Lattice constant a, by material and method

NiPbF6 (R-3): calculated: r²SCAN 5.105 Å; PBEsol 5.173 Å | experiment: 5.21 Å
CuCr2S4 (Fd-3m): calculated: PBE 9.846 Å; PBEsol 9.684 Å | experiment: 9.822 Å (spinel, X-ray diffraction); 9.82 Å (polycrystal, X-ray diffraction)
pyrargyrite Ag3SbS3: calculated: PBE 10.93 Å; r²SCAN 10.92 Å; HSE06 10.98 Å | experiment: 11.052 Å (299 K, powder XRD); 11.058 Å (X-ray diffraction); 11.02 Å (pyrargyrite)
ZrOS (P213): calculated: PBEsol 5.68 Å; LDA 5.637 Å; PBE 5.744 Å | experiment: 5.701 Å (single crystal, 295 K, single-crystal X-ray diffraction); 5.696 Å; 5.7 Å (cubic)
SrCu4Sn2 (I4/mcm): calculated: PBEsol 8.07 Å; r²SCAN 8.153 Å | experiment: 8.176 Å (single crystal, diffraction)
A-type Ce2O3: calculated: HSE06 3.863 Å; PBEsol 3.789 Å; LDA 3.762 Å; PBE 3.835 Å; PBE0 3.865 Å | experiment: 3.89 Å (hexagonal A-type); 3.888 Å (hexagonal); 3.89 Å (hP5); 3.9 Å (D5_2 type)
Zn3As2 (Pn-3m): calculated: r²SCAN 5.857 Å; PBEsol 5.839 Å | experiment: 5.81 Å (diffraction)
EuNi4B (P6/mmm): calculated: PBE+U 5.115 Å | experiment: 4.989 Å (298 K)
NaLuO2 (R-3m): calculated: HSE06 3.33 Å; PBE 3.349 Å; r²SCAN 3.317 Å | experiment: 3.352 Å; 3.32 Å (α-NaFeO2 type); 3.334 Å (powder XRD)
Gd3Ga5O12 (Ia-3d): calculated: HSE06 12.38 Å; PBE 12.51 Å; LDA 12.22 Å; PBE0 12.38 Å; PBEsol 12.35 Å | experiment: 12.39 Å (garnet); 12.376 Å (garnet, high-purity stoichiometric); 12.373 Å (garnet, powder X-ray diffraction); 12.377 Å
chalcopyrite LiAlTe2: calculated: PBE 6.418 Å; PBEsol 6.341 Å; HSE06 6.368 Å; r²SCAN 6.389 Å | experiment: 6.351 Å
NaCl-type PuAs: calculated: PBEsol 5.744 Å | experiment: 5.855 Å (NaCl type, X-ray diffraction); 5.856 Å (NaCl type)
antiperovskite Yb3SnO (Pm-3m): calculated: PBE 4.751 Å | experiment: 4.837 Å (diffraction)
Co21B6Sn2 (Fm-3m): calculated: PBEsol 10.43 Å; PBE 10.56 Å; r²SCAN 10.51 Å | experiment: 10.601 Å (Cr23C6 type (tau))
TbCo4B (P6/mmm): calculated: PBE 5.014 Å | experiment: 4.995 Å (CeCo4B type, 298 K); 4.998 Å (CeCo4B type, 298 K); 5.037 Å (CeCo4B type, 298 K)
CaH12O6I2 (P321): calculated: PBEsol 8.363 Å | experiment: 8.4 Å